Simulation summary

A sheet of TaSe2 (-0.75% uniaxial strain along a shortest lattice vector) was studied in GGA-PBE, where its average nearest-neighbor distance ⟨d_NN⟩ equals 2.610 Å, its vertical distance between the top and bottom atoms equals 3.360 Å, its minimum first-shell distance around Se equals 2.610 Å, its longest Se–X distance (X = first-shell neighbor) equals 2.617 Å and its lateral strain ε_lat (in-plane) equals 0.252 %.

Within DFT-LDA, VTa2N3 (P-6m2) is found to have a cell volume per atom of 9.8 Å3/atom.

WVSe2Te2 (P3m1) was studied in GGA-PBE, where its net spin moment equals 0.15 μB per atom.

PtNi3 (Pmmm) (+2.4% uniaxial strain along [010], other dimensions held) was studied in DFT-LDA, where its calculated band gap equals 0.00 eV.

Within GGA-PBE, an atomically thin sheet of Sn2TeSSe2 (biaxially strained in plane by +0.75%) is found to have an average nearest-neighbor distance ⟨d_NN⟩ of 2.730 Å, a vertical distance between the top and bottom atoms of 3.483 Å, a minimum first-shell distance around Se of 2.738 Å and a longest Se–X distance (X = first-shell neighbor) of 2.779 Å.

MgCd3Zn3O7 (Cm) (-0.8% uniaxial strain along [001]) was studied in revPBE+D3 (remark: doubtful), where its m_h* (harmonic average over directions) equals 0.384 m_e.

Ba2LaCu3O7 (Pmmm) (+2% equibiaxial strain in (001)) was studied in r²SCAN, where its cell volume per atom equals 14.1 Å3/atom.

ZrMoP2 (Imm2) (+0.5% uniaxial strain along [001]) was studied in r²SCAN, where its density of electronic states g(E) within roughly 0.2 eV on either side of the Fermi level equals 0.237 states/eV per atom.

Within GGA-PBE, Mn2Co4GaPb (R-3m) is found to have a net spin moment of 1.15 μB per atom.

ZrSnSe4 (P-3m1) was studied in PBE+D3(BJ), where its unit-cell parameter a equals 3.782 Å, its c lattice constant equals 24.11 Å, its crystallographic density D_x equals 5.846 g/cc, its average nearest-neighbor distance ⟨d_NN⟩ equals 2.702 Å, its minimum first-shell distance around Se equals 2.691 Å and its longest Se–X distance (X = first-shell neighbor) equals 2.713 Å.

Within GGA-PBEsol, CdGeAs4O2 (P-6m2) is found to have an enthalpy of formation of 0.00 eV/atom.

Within GFN1-xTB (tight binding), NbSi5C6 (P3m1) (+1.6% equibiaxial strain in (0001)) is found to have a cell volume per atom of 12.0 Å3/atom.

In experiments on CsPbBr1.5Cl1.5 (alloy, Pnma), the band gap is 2.72 eV. Cs2Pb2Cl3Br3 (Pmmm) was studied in rSCAN, where its calculated band gap equals 1.89 eV.

CuGaF4 (R-3m) was studied in SevenNet-0 (machine-learned potential), where its lowest optical-branch frequency at the BZ center (negative for an imaginary mode) equals -71.18 cm⁻¹.

Within GGA-PBEsol, ordered Ge1.5Si1.5N4 (P-6) (-1% equibiaxial strain in (0001)) is found to have a unit-cell parameter a of 7.755 Å, a c lattice constant of 3.008 Å, a crystallographic density D_x of 4.391 g/cc, an average nearest-neighbor distance ⟨d_NN⟩ of 1.757 Å, a minimum first-shell distance around Ge of 1.817 Å and a longest Ge–X distance (X = first-shell neighbor) of 1.844 Å.

Within GGA-PBE, Ir2CoPdSi8 (R-3m) is found to have a density of electronic states g(E) within roughly 0.4 eV on either side of the Fermi level of 0.289 states/eV per atom.

Experimentally, unstrained TiO2 (P42/mnm) has a volume of 10.41 Å³/atom (diffraction). Within LAK, TiO2 (P3221) (+1.6% equibiaxial strain in (0001)) is found to have a cell volume per atom of 20.3 Å3/atom.

Within PET-OMat-S (machine-learned potential), HgCePd (P-62m) is found to have an enthalpy of formation of -0.60 eV/atom.

Mn3InC (Pm-3m) (FM) was studied in GGA-PBE (remark: doubtful: it includes the strain energy of another functional's geometry), where its enthalpy of formation equals 0.02 eV/atom.

Within GGA-PBEsol, TiW6 (Fmmm) (-1.2% equibiaxial strain in (001)) is found to have a cell volume per atom of 15.5 Å3/atom.

Within GGA-PBE, NbMo (Cmmm) (+3% equibiaxial strain in (100)) is found to have a cell volume per atom of 17.5 Å3/atom.

Hf4Ta3 (Imm2) was studied in GGA-PBE, where its density of electronic states g(E) within roughly 0.2 eV on either side of the Fermi level equals 1.415 states/eV per atom.

PtNiSi2 (Pmc21) was studied in GGA-PBE, where its density of electronic states g(E) within roughly 0.2 eV on either side of the Fermi level equals 0.257 states/eV per atom.

Within r²SCAN, an atomically thin sheet of MnBi2Te4 is found to have a max. atomic spin moment m_s of 4.397 Bohr magnetons.